Bi(IO3)3 (P21/c): calculated and measured properties

Volume
- calculated, r2SCAN: 15.68 Å³/atom
- experiment: 15.37 Å³/atom (diffraction)